{"formula": "C5 Mo1 Si3 Ti1", "sg": "P3m1", "case": "+2% (0001) biaxial strain, out-of-plane dimension fixed", "xc": "r²SCAN", "theoretical band gap Eg [eV]": 0.0}
{"formula": "In4 Pd1 Pt7", "sg": "P-1", "xc": "HSEsol", "theoretical band gap Eg [eV]": 0.0}
{"formula": "Be2 Cd2 Hg1 S5", "sg": "R3m", "xc": "HISS", "theoretical band gap Eg [eV]": 2.5}
{"formula": "YScAl2N4", "sg": "C2/m", "case": "+4.5% biaxial strain in the (001) plane, other dimensions held", "xc": "HSE06", "theoretical band gap Eg [eV]": 2.0}
{"formula": "In5NP3As", "sg": "Imm2", "case": "-3% uniaxial strain along [100]", "xc": "HISS+SOC", "theoretical band gap Eg [eV]": 0.7}
{"formula": "TiIrGe", "sg": "P-6m2", "xc": "TPSS", "theoretical band gap Eg [eV]": 0.0, "experiment": "TiIrGe (Pnma): band gap 0 eV (a metal, no gap)"}
{"formula": "Na2In2Se3Te", "sg": "C2", "xc": "HSE06", "theoretical band gap Eg [eV]": 2.3}
{"formula": "F6 Sb1 Sc1", "sg": "C2/m", "case": "lattice parameters set to InSbF6 values", "xc": "HSE06", "theoretical band gap Eg [eV]": 5.6}
{"formula": "In2 N1 V2", "sg": "R-3m", "xc": "HSE06", "theoretical band gap Eg [eV]": 0.0}
{"formula": "D019 WCo3", "sg": "P6_3/mmc", "case": "-3% (0001) biaxial strain, out-of-plane dimension fixed", "xc": "r²SCAN+rVV10", "theoretical band gap Eg [eV]": 0.0}
{"formula": "Hg1 Te3 Zn2", "sg": "P3m1", "case": "shear strain of +2.4% between the [1-100] and [11-20] directions", "xc": "DD-PBE0", "theoretical band gap Eg [eV]": 0.7}
{"formula": "Ca4 Hg1 O5", "sg": "I4/m", "xc": "HSE06", "theoretical band gap Eg [eV]": 2.4}
{"formula": "cadmium hafnate", "sg": "R-3", "case": "(10-10) biaxial strain, ε = +0.8%", "xc": "PBEsol", "theoretical band gap Eg [eV]": 2.9}
{"formula": "Al1 Ir2 La1 Y1", "sg": "C2", "xc": "PBEsol", "theoretical band gap Eg [eV]": 0.0}
{"formula": "LaZrB4", "sg": "P6/mmm", "xc": "LAK", "theoretical band gap Eg [eV]": 0.0}
{"formula": "Mg3 O8 Sb2", "sg": "R-3m", "xc": "r²SCAN", "theoretical band gap Eg [eV]": 2.1}